First-principles data

Within HSE06, Sb<sub>4</sub>AlNAs<sub>4</sub> (space group I-4) (+0.5% [110] uniaxial strain) (remark: doubtful) is found to have a theoretical band gap of 0.3 eV. Cu<sub>2</sub>Zn<sub>3</sub>Y (space group Cmmm) was studied in LDA, where its theoretical band gap equals 0.0 eV. Within HSE06, ZnZr<sub>6</sub>P<sub>2</sub> (space group P-62m) is found to have a theoretical band gap of 0.0 eV. ordered Zr<sub>0.5</sub>Ti<sub>0.5</sub>PtSi (space group P-4m2) (ε<sub>biax</sub> = -3% in the (001) plane) was studied in LAK, where its theoretical band gap equals 1.2 eV. Within PBEsol, Zr3Pt2PdZn3 (space group P-62m) is found to have a theoretical band gap of 0.0 eV. BaSrSnO4 (space group Cmcm) was studied in TASK, where its theoretical band gap equals 4.5 eV. Within HISS+SOC, ordered GaP<sub>0.2</sub>As<sub>0.6</sub>Sb<sub>0.2</sub> (space group R3m) (in the In<sub>5</sub>PAs<sub>3</sub>Sb lattice) is found to have a theoretical band gap of 0.0 eV. VSSe (space group P3m1) (in the HfSSe lattice) was studied in MS-B86bl, where its theoretical band gap equals 0.0 eV. Within HSE06, AlGa<sub>4</sub>InSb<sub>6</sub> (space group P3m1) is found to have a theoretical band gap of 0.5 eV. Within PBEsol, Zn<sub>2</sub>MgS<sub>2</sub>Se (space group P3m1) (ε<sub>biax</sub> = +0.5% in the (0001) plane) is found to have a theoretical band gap of 1.7 eV. monoclinic K4SnPbSe2Te2 (space group #6) was studied in r²SCAN+D3(BJ), where its theoretical band gap equals 1.2 eV. Within DD-RSH-CAM, AlLiI<sub>4</sub> (space group I-4) is found to have a theoretical band gap of 6.0 eV. ScHBrI (space group P63mc) (on the lattice of YHBrI) was studied in rVV10, where its theoretical band gap equals 2.1 eV. Within rVV10, SnIn<sub>2</sub>F<sub>4</sub> (space group I4/mmm) is found to have a theoretical band gap of 1.2 eV. PdScSi (space group P-6m2) was studied in HSE06, where its theoretical band gap equals 0.0 eV. Experiment gives PdScSi (Pnma) a band gap of 0 eV (a metal, no gap). ordered Ga<sub>0.5</sub>Al<sub>0.5</sub>BN<sub>2</sub> (space group Amm2) (ε<sub>biax</sub> = +0.8% in the (001) plane) was studied in PBEsol+D3(BJ), where its theoretical band gap equals 3.0 eV.